Simulation summary

When cubic GeSn (F-43m) is calculated with PBEsol+SOC (remark: doubtful), the density of states within about 0.2 eV of the Fermi energy is 0.049 states/eV per atom.
When Ga3N2P (P3m1) is calculated with PBEsol, the V/N is 14.0 Å^3/atom.
We ran r2SCAN on rutile O2W (cell parameters taken from IrO2) and found that its nearest-neighbor distance averaged over all atoms is 1.928 Å and its avg. NN distance at the W site (6 neighbors) is 1.994 Å.
We ran AM05 on monoclinic Mn2SeTe (Cm) (remark: doubtful: it includes the strain energy of another functional's geometry) and found that its ΔHf is -0.04 eV/atom.
Experiment gives unstrained La2O2S (P-3m1) an electronic permittivity of 4.67 and a refractive index of 2.21. When hexagonal La2O2S (+4.5% shear, axes [11-20] and [1-100]) is calculated with PBE, the lowest optical-branch frequency at the BZ center (negative for an imaginary mode) is 97.57 cm-1, the orientationally averaged electronic relative permittivity εr,∞ is 5.242 and the directionally averaged long-wavelength refractive index is 2.290.
When trigonal CHf2N2Ti (P3m1) is calculated with SevenNet-l3i5 (machine-learned potential), the V/N is 11.4 Å^3/atom.
We ran PBEsol on hexagonal Ba2H3NO6 (P-62m) and found that its electron effective mass m* is 3.35 m₀.
We ran PBEsol on orthorhombic CoIrRuTa (Pmmm) ((100) plane strained biaxially by -1%) and found that its density of states within about 0.2 eV of the Fermi energy is 0.797 states/eV per atom, its ⟨vF⟩ is 4.144 10⁵ m/s, its E(ε) − E(0) is 3.674 meV per atom and its direction-averaged in-plane stress σip (positive for tension) is -4.424 GPa.